Computed values

| formula | symmetry | case | theory | remark | result | expt. |
|---|---|---|---|---|---|---|
| rhombohedral yttrium oxyiodide | R-3m | - | r²SCAN+D3(BJ) | - | highest zone-center phonon frequency of the computed cell 510.0 cm-1 | - |
| hexagonal CuInSc | P6<sub>3</sub>/mmc | - | SCAN+rVV10 | - | volume per atom 18.3 Å³ per atom | - |
| Mg2ZnBN3 | P63/mmc | - | PET-OMat-S (machine-learned potential) | - | volume per atom 12.4 Å³ per atom | - |
| tetragonal AuInNi<sub>2</sub> | P4/mmm | - | HSE06 hybrid DFT | - | C33 197.4 GPa; C44 94.22 GPa; Poisson's ratio (Voigt–Reuss–Hill average) 0.315; polycrystalline P-wave velocity 4.450 km s⁻¹; transverse acoustic velocity v<sub>T</sub> in polycrystalline form 2.314 km s⁻¹; Debye temperature from elastic wave velocities 317.0 K | - |
| cubic IrRh<sub>3</sub> | Pm-3m | -1.5% [001] uniaxial strain | GAM | - | lowest zone-center optical phonon frequency (negative if imaginary) 168.2 cm-1 | - |
| 3R-MoSe2 | R3m | -0.75% uniaxial strain along [11-20] | MGGAC | - | theoretical smallest direct gap 1.549 eV | unstrained MoSe2 (2H, P63/mmc): smallest direct gap = 1.69 eV (single crystal, 77 K, A exciton series limit, E perpendicular to c, exciton absorption series) |
| rhombohedral AsIn<sub>6</sub>NP<sub>4</sub> | R3 | -2% (0001) biaxial strain | r²SCAN+rVV10 | - | volume per atom 23.1 Å³ per atom | - |
| orthorhombic Au<sub>2</sub>Zn | Cmc2<sub>1</sub> | - | HSE06 hybrid DFT | - | ΔE<sub>f</sub> -0.15 eV atom⁻¹ | - |
| orthorhombic BaN<sub>3</sub>Re | Cmcm | - | DFT-LDA | doubtful: it includes the strain energy of another functional's geometry | ΔE<sub>f</sub> -0.65 eV atom⁻¹ | - |
| NbMoAs2 | P3m1 | - | PET-OMat-S (machine-learned potential) | - | shear modulus (VRH average) 100.5 GPa; VRH Young's modulus 250.3 GPa; C11 232.2 GPa; C12 93.62 GPa; C13 129.4 GPa; C33 346.1 GPa | - |
| trigonal Al<sub>3</sub>Co<sub>2</sub>Pd | P-3m1 | - | r²SCAN+SOC | - | magnetic moment per atom 0.28 μB/atom | - |
| ZrCu2SiGe | Cmcm | - | DFT (PBEsol) | doubtful: it relaxed to a cell whose proportions differ from the given one's by over 8% | polycrystalline P-wave velocity 5.577 km s⁻¹; transverse acoustic velocity v<sub>T</sub> in polycrystalline form 2.841 km s⁻¹; Debye temperature from elastic wave velocities 388.0 K | - |
| LaYO4 | Cm | - | revTPSS | - | volume per atom 14.1 Å³ per atom | - |
| rhombohedral AlInO<sub>6</sub>SnSr | R3 | - | HSE06 hybrid DFT | - | theoretical smallest direct gap 4.583 eV | - |
| cubic indium nitride | F-43m | at a pressure of 2.5 GPa | DFT (PBEsol) | - | volume per atom 15.2 Å³ per atom | InN (P63mc) at ambient pressure: volume = 15.39 Å³/atom (diffraction) |
| tetragonal Cu<sub>2</sub>LaPt<sub>2</sub> | P4/mmm | - | HISS | - | theoretical bandgap energy 0.00 eV | - |